monoclinic SrSc$_8$As$_4$Se$_6$ (#10) | DFT-r2SCAN | volume: 22.9 Å³ per atom
cubic KBa$_{16}$Bi$_7$In$_7$IO$_{48}$ (#216) | r2SCANh | volume: 15.2 Å³ per atom
hexagonal Mn$_2$Ge (#194) | DFT-r2SCAN | volume: 14.4 Å³ per atom
monoclinic ordered AgGaTe$_{0.5}$Se$_{1.5}$ (#5) | r2SCAN+rVV10 | volume: 25.8 Å³ per atom
BiAlHf2Ti4O16 (P2/c) | r2SCAN+rVV10 | volume: 10.5 Å³ per atom
monoclinic Sc$_2$Ti$_8$C$_9$ (#12) | DFT-r2SCAN | volume: 11.2 Å³ per atom
trigonal TlScHf$_2$S$_6$ (#162) | DFT-r2SCAN | volume: 27.5 Å³ per atom
GeSi8C9 (P3m1) | r2SCAN+rVV10 | volume: 10.5 Å³ per atom
Cs2Rb6K6Si4Te3F24 (I4mm) | DFT-r2SCAN | volume: 22.4 Å³ per atom
tetragonal Mg$_2$HgF$_6$ (#136) | DFT-r2SCAN | volume: 12.7 Å³ per atom
monoclinic Rb$_3$Cr$_7$O$_{12}$ (#12) | DFT-r2SCAN | volume: 11.9 Å³ per atom
monoclinic Ag$_2$CdSiSe$_3$S (#8) | r2SCAN+rVV10 | volume: 24.3 Å³ per atom
monoclinic Ti$_4$Ta$_2$C$_5$ (#12) | DFT-r2SCAN | volume: 11.4 Å³ per atom
cubic La$_4$InTe$_3$ (#221) | r2SCAN+rVV10 | volume: 34.1 Å³ per atom
Ba9W7O27 (R-3m) | DFT-r2SCAN | volume: 13.9 Å³ per atom
orthorhombic PdS2 (Pbca) | rev-vdW-DF2 | volume: 19.1 Å³ per atom [experimental value: volume 18.99 Å³/atom (diffraction)]